Simulation summary

Crystal  Symmetry  System  measured  Theory  Remark  Theoretical band gap [eV]
GeSi₄C₄Sn  R3m, no. 160  (0001)-plane biaxial strain: +1.6%, cell clamped out of plane  -  GFN1-xTB (tight binding)  -  0.00
YInAlN3  C2/m  -  -  DFT-PBE  -  1.55
MgAl₂SnO₆  R32, no. 155  at a pressure of 8 GPa  -  HSE06@PBE  -  3.43
cubic gallium phosphide  -  -  band gap = 2.26 eV (approximate)  MS2  -  1.88
IrSb₃ (iridium triantimonide)  Im3̄, no. 204  -  -  PBE0@PBE  doubtful: the smearing may have much effect on the result  1.13
InTaCl₈  P2, no. 3  -  -  HSE03  -  3.53
CdZnS₂  P6̄m2, no. 187  starting from the Amm2 structure  -  GLLB-SC  -  1.43
TaNbP2  Imm2  -  -  rSCAN  -  0.00
Sn3Ge5S4Se4  -  sheet, +2% biaxial strain in its plane  -  DFT-HSE06  -  1.34
Hf₃TiO₈  Pmmm, no. 47  -  -  LAK  -  2.88
ZnGeN2  Ima2  at 10 GPa  ZnGeN2 (Pna21) at ambient pressure: band gap = 3.4 eV (direct)  DFT-r2SCAN  -  0.00
TaNbC₂  P4/mmm, no. 123  (110) biaxial strain, ε = -1.5%  -  DFT-PBE  -  0.00
Au₄In₃Sn  Pmm2, no. 25  (010) biaxial strain, ε = -1.5%  -  DFT-PBEsol  -  0.00
LuNbSe₄  -  two-dimensional (2D) nanosheet, uniaxial ΔL/L0 = +1.5% along the in-plane direction orthogonal to a shortest lattice vector  -  PW91  -  0.00
Nb2O5  Cmmm  +1.6% uniaxial strain along [100], other dimensions held  Nb2O5 (phase not stated): band gap = 3.4 eV (n-type)  HSE06@PBE  -  3.36
rock-salt PbTe  Fm-3m  -  band gap = 0.31 eV (direct)  PBE0  -  1.63
WSeTe  -  sheet, +1% uniaxial strain along a shortest lattice vector, other dimensions held  -  HSE06@PBE  -  1.82
Sr₂CaMoO₆  Fm3̄m, no. 225  at a pressure of 1.5 GPa  Sr2CaMoO6 (P21/c) at ambient pressure: band gap = 2.7 eV (powder, diffuse reflectance)  GW (G0W0@PBE)  -  3.46
PbGeSi2O8  C2  -  -  DFT (LDA)  -  1.95
In5GaTe2Se4  -  sheet, -3% biaxial strain in its plane  -  DFT-PBEsol  -  1.04
Mn₂PAs  Pmn2₁, no. 31  (001) biaxial strain, ε = -3%  -  DFT-PBEsol  -  0.00
FeCoB₂  I4̄m2, no. 119  -  -  AM05  -  0.00
CrCS  Pmn2₁, no. 31  (001) biaxial strain, ε = -0.8%  -  DFT-PBEsol  -  0.00
cubic cadmium indium sulfide  -  -  band gap = 2.28 eV (300 K, indirect, absorption)  SCAN  -  1.72